DFT results

r2SCAN+D3(BJ) run on SnSSe (space group Pmc2_1, no. 26) finished: relative energy vs. Pmn21 ordering = 2.148 meV atom⁻¹
SCAN run on ordered Ge0.2Si0.8 (space group I-4m2, no. 119) finished: theoretical bandgap = 0.75 eV; vs experiment: Ge0.2Si0.8 (alloy, amorphous): optical gap 1.62 eV (film, hydrogenated (a-Si1-xGex:H), glow discharge)
PET-OMAD-S (machine-learned potential) run on Ni3Se2 (space group Cmcm) finished: V/N = 13.4 Å³/atom; vs experiment: Ni3Se2 (R32): volume 15.21 Å³/atom (diffraction)
HSE06 hybrid DFT run on RuTaO4 (space group P2/c) (remark: doubtful) finished: theoretical bandgap = 1.51 eV
HSE06 hybrid DFT run on Ag2SiTe3 (space group Imm2, no. 44) (remark: without LO-TO splitting) finished: ω_max(Γ) = 382 cm^-1
r2SCAN meta-GGA run on ordered BaAu3Si0.5Ge0.5 (space group P4mm, no. 99), under 4 GPa pressure finished: V/N = 22.0 Å³/atom
HSE06 hybrid DFT run on LaRuCoSi2 (space group I-4m2, no. 119) finished: theoretical bandgap = 0.00 eV
r2SCAN meta-GGA run on Sc2GaSb (space group Cmcm, no. 63) finished: lattice parameter a = 4.155 Å, lattice parameter b = 21.86 Å, c lattice constant = 4.024 Å, ρ = 5.115 g cm⁻³, average nearest-neighbor distance = 2.797 Å, longest Sc bond length in the first coordination shell = 3.247 Å
DFT (PBEsol) run on YWN3 (space group C2/c, no. 15), under 5 GPa pressure finished: theoretical bandgap = 2.25 eV
HSE06+BSE run on Al6Se5S (space group P3m1), at 1.5 GPa finished: n(589 nm) with excitonic effects = 2.926
r2SCAN+D3(BJ) run on C18Br6 (space group Fdd2, no. 43) finished: lattice parameter a = 13.62 Å, lattice parameter b = 21.74 Å, c lattice constant = 12.54 Å, ρ = 2.488 g cm⁻³, average nearest-neighbor distance = 1.431 Å, distance from carbon to the closest atom in its first coordination shell = 1.230 Å; vs experiment: a = 13.647, b = 21.689, c = 12.508 Å (150 K, diffraction, on the paper's own axes)
optB88-vdW run on mercury(I) azide (HgN3) (space group P2_1/c, no. 14), under 0.5 GPa pressure finished: directionally averaged hole effective mass (harmonic mean) = 0.811 m₀
DFT-LDA run on zinc dibromide (ZnBr2), ultrathin sheet finished: average in-plane Young's modulus of the sheet = 40.27 N/m
GFN1-xTB (tight binding) run on Ge9C (space group I-4) finished: polycrystalline shear modulus in the Voigt-Reuss-Hill approximation = 40.42 GPa, Young's modulus (Voigt–Reuss–Hill average) = 103.8 GPa, elastic tensor component C11 = 127.7 GPa, elastic tensor component C12 = 51.95 GPa, elastic tensor component C13 = 59.39 GPa, elastic tensor component C33 = 124.0 GPa
DFT-LDA run on Hf3Zr2MnGaSb2 (space group Amm2, no. 38), FM state finished: DOS near EF (about ±0.4 eV) = 0.645 states/eV per atom, spin polarization around the Fermi energy = 10.23 %, maximum site-projected spin moment = 3.446 μ_B
GAM run on BaCuSO6 (space group P312) finished: net magnetization = 0.11 μB/atom
r2SCAN meta-GGA run on IrF4 (space group Fdd2), at 7.5 GPa finished: maximum site-projected spin moment = 0.692 μ_B
r2SCAN meta-GGA run on SrCaIrGaO6 (space group Cm, no. 8), uniaxially strained by -2% along [001] finished: longest Sr bond length in the first coordination shell = 2.567 Å, ⟨ε⊥⟩ = 0.745 %
WC run on WFe2Zn (space group P4/mmm, no. 123) finished: net magnetization = 0.61 μB/atom
r2SCAN meta-GGA run on barium zinc tungstate (Ba2ZnWO6) (space group Fm-3m, no. 225) finished: theoretical bandgap = 3.40 eV
r2SCAN meta-GGA run on KBaBi (space group P-62m, no. 189) finished: ΔEf = -0.88 eV/atom
rev-vdW-DF2 run on SnPtS3Se (space group Pm, no. 6) finished: V/N = 21.5 Å³/atom
HSE06 hybrid DFT run on elemental silicon (Si) (space group R-3m, no. 166) (remark: doubtful: it relaxed to a cell whose proportions differ from the given one's by over 8%) finished: V/N = 14.1 Å³/atom; vs experiment: Si (Fd-3m): volume 20.02 Å³/atom (298 K, diffraction)
r2SCAN meta-GGA run on Ag3CuRu2 (space group Amm2, no. 38), biaxially strained by +1.5% in the (001) plane finished: net magnetization = 0.66 μB/atom
MS2 run on HfTaVN3 (space group P3m1, no. 156), constrained to the HfTaNbN3 lattice finished: DOS near EF (about ±0.2 eV) = 0.606 states/eV per atom
mBEEF run on SrGe2I6 (space group C2/m), +1% biaxial strain in the (001) plane finished: me* = 0.55 m₀
HSE06 hybrid DFT run on CaFeO2 (space group P4/mmm, no. 123), under 4 GPa pressure (remark: doubtful) finished: DOS near EF (about ±0.2 eV) = 0.027 states/eV per atom
DFT (PBEsol) run on CoAg7 (space group Fm-3m, no. 225) (remark: not the ground state; doubtful) finished: DOS near EF (about ±0.2 eV) = 0.579 states/eV per atom
rev-vdW-DF2 run on ScAgSi (space group P-62m, no. 189) finished: ΔEf = -0.54 eV/atom
MEAM (force field) run on Cr5Ni (space group Cmmm, no. 65) finished: B0 = 192 GPa
DFT (PBEsol) run on ScHfAu4 (space group C2/m, no. 12), [001], [010] shear strain component = +3% finished: DOS near EF (about ±0.2 eV) = 0.220 states/eV per atom, E_strain = 5.799 meV atom⁻¹, shear stress τ = 3.433 GPa
rev-vdW-DF2 run on WPtS3Se (space group Pm) finished: ΔEf = -0.41 eV/atom